[PBE+D3] AgCd2GaS4 [Pmn2_1, No. 31]: average volume per atom = 23 A^3/atom [expt.: volume = 23.30 Å³/atom (293 K, diffraction)]
[r2SCANh] Ba4Ru3O10 [Cmce, No. 64]: unit cell dimension a = 5.772 Å, unit-cell parameter b = 13.247 Å, c = 13.054 Å [expt.: a = 5.774 Å (single crystal, 300 K, single-crystal X-ray diffraction, on the paper's own axes)]
[revPBE+D3] stibnite-type bismuth sulfide (remark: the highest of several in any direction): long-wavelength LO phonon frequency ωLO = 298 cm^-1
[AM05] lanthanum calcium oxyborate (Ca4LaO(BO3)3) [Cm, No. 8]: unit cell dimension a = 8.136 Å, unit-cell parameter b = 16.034 Å, c = 3.619 Å, β = 101.41 deg [expt.: a = 8.168, b = 16.081, c = 3.63 Å (X-ray diffraction, on the paper's own axes)]
[LAK] bismuth telluroiodide (BiTeI) [P3m1, No. 156], on the r2SCAN+rVV10 structure: calculated direct band gap = 1.62 eV [expt.: BiTeI (P-3m1): band gap = 0.38 eV]
[vdW-DF2] AuIn2 [Fm-3m, No. 225]: unit cell dimension a = 7.100 Å [expt.: a = 6.5 Å (C1 (fluorite or antifluorite type))]
[rVV10] A15 V3Sn: V spin moment = 0.00 μB
[DFT-HSE06] calcium tungstate (CaWO4) [I4_1/a, No. 88] (remark: of the electrons alone, at long wavelengths): refractive index = 1.84, optical anisotropy Δn = 0.00937 [expt.: refractive index = 1.918 (scheelite, at 589 nm), size of the birefringence = 0.017 (scheelite, single crystal, natural gem mineral)]